DFT results

Formula, Space group, Theory, Remark, Enthalpy of formation [eV/atom], measured
CuGeSb, P213, TPSS, doubtful: it includes the strain energy of another functional's geometry, 0.2, -
In2Al5As4Bi3, R3m, DFT-LDA, -, -0.2, -
SiSbH, R3m, rev-vdW-DF2, -, 0.2, -
BaTiP₂O₈, P3̄m1, DFT (PBEsol), -, -2.8, -
NiZnGe, Pmmm, AM05, doubtful: it includes the strain energy of another functional's geometry, -0.1, -
Ga2BAs3, Imm2, DFT-LDA, doubtful: it includes the strain energy of another functional's geometry, -0.1, -
Ti₃AlB, Pm3̄m, DFT (r2SCAN), -, -0.5, -
Sr₂HgO₂Cl₂, C2/m, DFT-LDA, doubtful: it includes the strain energy of another functional's geometry, -2.3, -
HfSi2GeO8, Cmm2, DFT (r2SCAN), -, -2.7, -
Ag3TiF7, R3m, DFT-LDA, doubtful: it includes the strain energy of another functional's geometry, -2.2, -
TaSi₃CGe₃, Pmm2, PET-MAD-S 1.6 (machine-learned potential), -, 0.2, -
Cu₃Pt, R3̄m, PET-OMat-S (machine-learned potential), -, 0.0, Cu3Pt (Pm-3m): formation enthalpy -43.2 kJ/mol